With rVV10, we obtain for COSe (space group R3m, No. 160) a bulk modulus of 9 GPa.
Calculations on Hf2SnS2Se4 (space group P3m1) with PET-OMat-S+D3(BJ) (machine-learned potential) yield a bulk modulus of 40 GPa.
Calculations on the Mn-Co-Fe compound Mn2CoFe3 (space group Cmmm, No. 65) with MEAM (force field) yield a bulk modulus of 174 GPa.
With MACE-MPA-0 (machine-learned potential), we obtain for Sn3Pb2Si3 (space group P3m1) a bulk modulus of 48 GPa.
Calculations on Ba4AgAu2Bi (space group R3m) (R3m order with 75% unlike pairs) with PET-OMat-S (machine-learned potential) yield a bulk modulus of 24 GPa.
Calculations on zirconium tungsten silicide (ZrW3Si2) (space group Fmm2, No. 42) with MACE-MPA-0 (machine-learned potential) yield a bulk modulus of 267 GPa.
With r2SCAN+D3(BJ), we obtain for Mo4S7Te (space group P3m1, No. 156) a bulk modulus of 57 GPa.
Calculations on the Ba-Au-Sn compound BaAuSn (space group Pnma, No. 62) with PET-OMat-S (machine-learned potential) yield a bulk modulus of 40 GPa.
Calculations on the Ti-Pb compound Ti2Pb3 (space group Fdd2, No. 43) with PET-OMat-S (machine-learned potential) yield a bulk modulus of 64 GPa.
Calculations on manganese aluminum silicide (MnAlSi) (space group P4/nmm, No. 129) with PBEsol yield a bulk modulus of 151 GPa.
With PET-MAD-S 1.6 (machine-learned potential), we obtain for the Hf-Zn-Al compound Hf5Zn2Al (space group I4/mmm, No. 139) a bulk modulus of 107 GPa.
Measurements on CdO (Fm-3m) find a bulk modulus of 147 GPa (powder, high-pressure X-ray diffraction). With SevenNet-l3i5 (machine-learned potential), we obtain for CdO (space group Fm-3m) a bulk modulus of 127 GPa.
Calculations on indium lead carbide (In2PbC) (space group P63/mmc, No. 194) with PBEsol yield a bulk modulus of 67 GPa.
With HSE06, we obtain for the Mg-Ni-Ga compound MgNi2Ga (space group Fm-3m, No. 225) (on the lattice of MgPd2Ga) a bulk modulus of 84 GPa.
Calculations on KAgMnCl6 (space group P312) with PBEsol yield a bulk modulus of 16 GPa.
With PET-OMat-S (machine-learned potential), we obtain for Y8AsP3Sb4 (space group I4/mmm, No. 139) a bulk modulus of 68 GPa.
Calculations on the Ba-Y-Zn compound Ba3YZn4 (space group P4/mmm, No. 123) with SevenNet-0 (machine-learned potential) yield a bulk modulus of 25 GPa.
With r2SCAN, we obtain for the Pt-Mn compound Pt3Mn4 (space group R3, No. 146) (remark: not the ground state) a bulk modulus of 140 GPa.
Calculations on Be2STe (space group I-42d, No. 122) with PBEsol yield a bulk modulus of 76 GPa.
With EAM (force field), we obtain for the Ag-Cu compound Ag7Cu (space group Fm-3m, No. 225) a bulk modulus of 112 GPa.
Calculations on Hg3Cd3SSe5 (space group P3m1, No. 156) with Stillinger-Weber (force field) yield a bulk modulus of 55 GPa.
Calculations on InAl3N3As (space group Cm, No. 8) with PET-OMat-S (machine-learned potential) yield a bulk modulus of 61 GPa.
With r2SCAN, we obtain for the Ti-Ag compound TiAg8 (space group I4/mmm, No. 139) a bulk modulus of 102 GPa.
Calculations on cadmium mercury magnesium selenide (CdHg3MgSe5) (space group C222, No. 21) with MACE-MPA-0 (machine-learned potential) yield a bulk modulus of 39 GPa.
With PET-OMat-S (machine-learned potential), we obtain for the Mn-Al compound MnAl4 (space group I4/m, No. 87) a bulk modulus of 91 GPa.
Calculations on Mg4Pt2PdAg (space group R-3m) with r2SCAN yield a bulk modulus of 108 GPa.
Calculations on silver telluride (Ag2Te3) (space group Fdd2, No. 43) with r2SCAN yield a bulk modulus of 25 GPa.
Calculations on the Nb-Co-Al compound Nb3Co2Al3 (space group P-62m, No. 189) with PBEsol yield a bulk modulus of 169 GPa.
As measured, Xe (Fm-3m) at ambient pressure has a bulk modulus of 3.64 GPa. With HSE06+D3, we obtain for xenon (Xe) (space group P63/mmc, No. 194) (at 1.5 GPa) a bulk modulus of 9 GPa.
With PET-OMAD-S (machine-learned potential), we obtain for Al4Si2SeS (space group P1, No. 1) a bulk modulus of 61 GPa.
Calculations on BeCd3S2Se2 (space group R3m, No. 160) with PET-OMAD-S (machine-learned potential) yield a bulk modulus of 59 GPa.
Calculations on the Hf-Mn-Fe compound Hf5Mn4Fe (space group P4/mmm, No. 123) with LDA (remark: doubtful) yield a bulk modulus of 194 GPa.